At the r2SCAN level, RbSiTe₂ [Fmm2, #42] shows a calculated density of 3.71 g/cm3, a ΔE vs. competing phases of 40 meV per atom and a cohesive energy of the solid of 3.10 eV/atom. At the r2SCAN level, a (102) slab of Ag₂BeSiTe₄ [I4̄, #82] shows a surface energy per unit area of 0.37 J/m2. According to r2SCAN, orthorhombic barium disilicide [Pnma, #62] has a calculated density of 3.64 g/cm3, a ΔE vs. competing phases of -31 meV per atom and a cohesive energy of the solid of 4.25 eV/atom. When it is measured, the density is 3.68 g/cm³ (orthorhombic BaSi2 type). According to r2SCAN, Mn₁₃Pt₆Sb₁₃ [R3, #146] has an E_form of -0.36 eV/atom. According to r2SCAN+rVV10, tetragonal TlS [I4/mcm] has a calculated density of 7.61 g/cm3, a ΔE vs. competing phases of -1 meV per atom and a cohesive energy of the solid of 3.04 eV/atom. Measurements on it find a density of 7.62 g/cm³ (tetragonal). At the r2SCAN level, (H₃O)₃Cd₃(HCl)₃I₆ClF₂ [Cm, #8] shows a calculated density of 3.56 g/cm3, a ΔE vs. competing phases of 24 meV per atom and a cohesive energy of the solid of 2.73 eV/atom. At the HSE06 level, Nb₂Pt₃S₈ [Pbam, #55] shows a calculated energy band gap of 0.86 eV. According to r2SCAN+rVV10, K3Sr16Sm5As2S22 [Immm] has a calculated density of 4.01 g/cm3 and a ΔE vs. competing phases of 30 meV per atom. According to r2SCAN+U, CuScTi₄O₁₀ [C2/m, #12] has a calculated density of 3.85 g/cm3. At the the study of adsorption in HSE06 (starting from r2SCAN's structures) level, a (010) slab of CuAg₅ [Cmmm, #65] shows a ΔE_H* (HSE06) of 0.17 eV, a CO adsorption energy (HSE06) of -0.05 eV and a HSE06 adsorption energy difference E_ads(H) − E_ads(CO) of 0.22 eV. At the r2SCAN level, Li₂MgCl₄ [Fd3̄m, #227] shows a calculated density of 2.08 g/cm3, a ΔE vs. competing phases of 38 meV per atom and a cohesive energy of the solid of 3.51 eV/atom. At the r2SCANh level, Na₃PtO₄ [P2/c, #13] shows a calculated energy band gap of 0.96 eV. According to RPBE, the (111) surface of VNi20Al2B6 [Fm-3m] has a RPBE adsorption energy of H of -0.41 eV, a RPBE adsorption energy of OH of -0.06 eV and a RPBE adsorption energy of H relative to that of OH of -0.35 eV. According to r2SCAN+rVV10, Cs₂AgNbTe₄ [Fddd, #70] has a magnetic moment per atom of 0.00 μB/atom. At the r2SCAN+U level, VMoO3 [R-3] shows a modulus of rigidity of 80 GPa and an E-modulus of 214 GPa. At the r2SCAN level, Ca₁₆Hf₁₅TeO₄₈ [P1, #1] shows a bulk modulus K of 159 GPa. At the HSE06 level, NaLiZnSiTe₄ [I4̄, #82] shows a magnetic moment per atom of 0.00 μB/atom. At the r2SCAN level, Ba3Pt7Au8 [Cmmm] shows a DOS(EF) of 0.33 per eV per atom. At the r2SCAN+D4 level, Lu2C [R-3m] (remark: the magnetic order is undecided) shows a maximum local magnetic moment of 0.01 μ_B, a Js of 0.03 T and a modulus of the electron spin polarization P(EF) of 34 %. At the r2SCAN level, YAlO₃ (yttrium orthoaluminate) [Pnma, #62] shows an average volume per atom of 10.2 A^3/atom. Experiment gives YAlO3 (P63/mmc) a volume of 12.34 Å³/atom (diffraction). According to PBEsol, a (110) slab of LiZrIrSi [F4̄3m, #216] has an E_vac − EF of 3.33 eV. At the r2SCAN level, MgFeRh₂ [Fm3̄m, #225] shows a modulus of rigidity of 82 GPa and an E-modulus of 212 GPa. According to r2SCAN, RbLiCeO₃ [Cmcm, #63] has a modulus of rigidity of 33 GPa and an E-modulus of 83 GPa. At the r2SCAN level, the (0001) surface of Sn5As6 [R3m] shows a surface energy per unit area of 0.07 J/m2.